Measurements on Sn (tetragonal, I41/amd) find a shear modulus of 18.4 GPa. Measurements on Sn (β, I41/amd) find a Young's modulus of 49.9 GPa (293 K). When Sn (P6_3/mmc) is calculated with PET-OMat-S (machine-learned potential), the Voigt–Reuss–Hill shear modulus is 18.29 GPa, the isotropic Young's modulus in the Voigt–Reuss–Hill (VRH) scheme is 46.69 GPa, the C11 is 61.35 GPa, the C12 is 26.22 GPa, the C13 is 17.35 GPa and the C33 is 68.87 GPa.
When Hf2Ti3C5 (R-3m) is calculated with PBE, the E_f is -0.90 eV per atom.
When HfZrTi2Si4 (Pm) is calculated with PBEsol, the a-axis lattice constant is 5.119 Å, the lattice parameter b is 3.689 Å, the unit-cell edge length c is 6.707 Å, the mass per unit volume is 6.265 g/cc, the average nearest-neighbor distance is 2.522 Å and the β (conventional cell) is 91.14 degrees.
When ScZrRu3Ni3 (P-4m2) (under 5 GPa pressure) is calculated with LDA, the mean density of states in a window of roughly ±0.2 eV centred on EF is 0.956 states/eV per atom.
We ran HSE06@PBE on La2S2Te (I4/mmm) and found that its calculated direct band gap is 2.088 eV.
We ran PET-OMat-S (machine-learned potential) on TaMoCo2 (Cmmm) (under +1.2% shear between [001] and [100]) and found that its lowest zone-centre optic mode frequency (negative when imaginary) is 64.06 cm^-1.
In experiments on TiO2 (rutile, P42/mnm), the formation enthalpy is -3.15 eV/atom. When TiO2 (P6_222) is calculated with r2SCAN (remark: doubtful: it includes the strain energy of another functional's geometry), the E_f is -3.19 eV per atom.
When IrCu6Al (R-3m) (biaxial ε∥ = -1%, (0001) plane) is calculated with r2SCAN, the calculated energy band gap is 0.00 eV.
In the lab, SrTiO3 (cubic perovskite, Pm-3m) shows a smallest direct gap of 3.75 eV (Γ-Γ). When SrTiO3 (R3m) is calculated with LDA (VWN), the calculated direct band gap is 2.268 eV.
When Mn3AlGe (Pm-3m) (at 10 GPa) is calculated with PBE, the a-axis lattice constant is 4.342 Å, the mass per unit volume is 5.363 g/cc, the average nearest-neighbor distance is 2.351 Å and the mean distance between the germanium site and the 6 closest atoms is 2.171 Å.
We ran AM05 on GeBiAsTe4 (I-4m2) and found that its volume per atom is 29.7 Å^3/atom.
When 4H-GeC (P63mc) (+1% biaxial strain in the (0001) plane) is calculated with GFN1-xTB (tight binding) (remark: without LO-TO splitting), the highest optical phonon frequency at Γ is 680 cm^-1.
We ran rev-vdW-DF2 on SnWS4 (P2/m) and found that its volume per atom is 21.0 Å^3/atom.
When NbNO (P21/c) is measured, the volume is 10.65 Å³/atom (diffraction). We ran PBE on NbNO (I4_1md) and found that its volume per atom is 13.4 Å^3/atom.
When Sc2AlN3 (C2/c) is calculated with PBE, the hole effective mass mh* harmonically averaged over directions is 0.412 m_e and the energy relative to the ordered Immm structure is 2.760 meV atom⁻¹.
We ran PBE on W2Sn2Se7Te (P3m1) and found that its mean density of states in a window of roughly ±0.4 eV centred on EF is 0.288 states/eV per atom.
We ran PBEsol on Li2FeO3 (Cmc2_1) (biaxial ε∥ = +2%, (100) plane) and found that its net magnetic moment μ is 0.00 μB/atom.
We ran PBEsol+D3(BJ) on MgGeN2 (R3m) (remark: without LO-TO splitting) and found that its highest optical phonon frequency at Γ is 821 cm^-1.
Experiment gives BN (R3m) a = 2.504, c = 10.01 Å (rhombohedral, hexagonal axes) and a density of 2.25 g/cm³ (rhombohedral). When r-BN (R3m) is calculated with rev-vdW-DF2, the a-axis lattice constant is 2.511 Å, the unit-cell edge length c is 9.713 Å, the mass per unit volume is 2.332 g/cc and the average nearest-neighbor distance is 1.450 Å.
Experiment gives MgNb2O6 (Pbcn) a volume of 11.31 Å³/atom (diffraction). We ran SevenNet-0+D3(BJ) (machine-learned potential) on MgNb2O6 (P2_1/c) and found that its volume per atom is 11.6 Å^3/atom.
We ran optB88-vdW on Zn7S4Se3 (R3m) (biaxial ε∥ = +2.4%, (0001) plane) and found that its volume per atom is 22.6 Å^3/atom.
Experiment gives Mg2Pb (Fm-3m) a = 6.82 Å (fluorite type (C1)) and a density of 5.1 g/cm³ (antifluorite). When Mg2Pb (Fm-3m) is calculated with r2SCAN, the a-axis lattice constant is 6.821 Å, the mass per unit volume is 5.355 g/cc, the average nearest-neighbor distance is 2.953 Å, the distance from lead to the closest atom in its first coordination shell is 2.953 Å and the maximum distance from Pb to its first-shell neighbors is 2.953 Å.
When MgC2 (I4/mmm) is calculated with rSCAN, the lowest zone-centre optic mode frequency (negative when imaginary) is 147.2 cm^-1.
Measurements on ZnO (P63mc) find a static permittivity of 9 (300 K, bulk material). We ran PBEsol on ZnO (remark: doubtful) and found that its static k value is 10.7.
In experiments on Ti (P6/mmm), a = 4.625, c = 2.813 Å (ω, hP2, metastable, decompressed). In experiments on Ti (hex, P63/mmc), the density is 4.51 g/cm³. When Ti (P6/mmm) is calculated with PBEsol, the a-axis lattice constant is 4.513 Å, the unit-cell edge length c is 2.797 Å, the mass per unit volume is 4.834 g/cc, the average nearest-neighbor distance is 2.669 Å and the shortest distance between titanium and a neighbouring atom is 2.605 Å.
Experimentally, Ag (Fm-3m) has a bulk modulus of 100.7 GPa (fcc). When Ag (Fm-3m) is calculated with PBE, the B0 is 92 GPa.
We ran revPBE on a free-standing 2D crystal of MoTe2 (+3% in-plane biaxial strain) and found that its WF is 4.57 eV.
We ran MACE-MPA-0 (machine-learned potential) on FeCoB2 (P2_1/m) and found that its Voigt–Reuss–Hill shear modulus is 149.9 GPa and its isotropic Young's modulus in the Voigt–Reuss–Hill (VRH) scheme is 378.9 GPa.
We ran r2SCAN on Cs2NaBiI6 (P4/mmm) (P4/mmm ordered phase, 67% dissimilar pairs) and found that its energy relative to the ordered Fm-3m structure is 27.63 meV atom⁻¹.
Measurements on PtTe2 (P-3m1) find a volume of 24.43 Å³/atom (diffraction). When PtTe2 (P-3m1) is calculated with optB88-vdW, the volume per atom is 27.0 Å^3/atom.
We ran WC on La2NiIn5Ga5 (I-4m2) (remark: doubtful: it includes the strain energy of another functional's geometry) and found that its E_f is -0.29 eV per atom.
When Sr3HfZr2O9 (P4/mmm) (uniaxially strained by +2% along [001]) is calculated with rev-vdW-DF2, the hole effective mass mh* harmonically averaged over directions is 1.268 m_e.